Simulation summary

At the PET-OMat-S (machine-learned potential) level, Be5ZnO6 in P31m shows a mean atomic volume of 7.8 Å³ per atom.
According to HSE06 hybrid DFT, tetragonal LiAg5In2Al4Se12 in I-4, tetragonal has a mean atomic volume of 25.7 Å³ per atom.
At the PET-OMAD-S (machine-learned potential) level, cubic NaLuRuH6 in F-43m, cubic shows a mean atomic volume of 9.0 Å³ per atom.
At the HSE06 hybrid DFT level, TiRh2Al3 in P4/mmm (+0.75% biaxial strain in the (001) plane) shows a mean atomic volume of 14.2 Å³ per atom.
At the DFT-LDA level, tetragonal La3ZnIn2 in P4/mmm, tetragonal shows a mean atomic volume of 27.0 Å³ per atom.
At the r2SCAN meta-GGA level, trigonal ScAgTe2 in P-3m1, trigonal shows a mean atomic volume of 26.5 Å³ per atom.
At the HSE06 hybrid DFT level, orthorhombic Sr2CdS3 in Immm, orthorhombic shows a mean atomic volume of 25.1 Å³ per atom.
At the HISS level, hexagonal Nb2BAs in P63/mmc, hexagonal shows a mean atomic volume of 14.5 Å³ per atom.
According to DFT (PBEsol), HfPtSi in Pnma has a mean atomic volume of 15.7 Å³ per atom. In experiments on it, the volume is 15.91 Å³/atom (diffraction).
At the DFT (PBEsol) level, NaRbTeSe in P3m1 shows a mean atomic volume of 36.5 Å³ per atom.
At the PET-OMat-S (machine-learned potential) level, Cs2PuCl6 in P-3m1 (+2.4% biaxial strain in the (11-20) plane) shows a mean atomic volume of 36.5 Å³ per atom. As measured, unstrained Cs2PuCl6 (P-3m1) has a volume of 32.26 Å³/atom (diffraction).
At the DFT (PBEsol) level, Th2NAsO in P3m1 (+0.5% biaxial strain in the (0001) plane) shows a mean atomic volume of 19.5 Å³ per atom.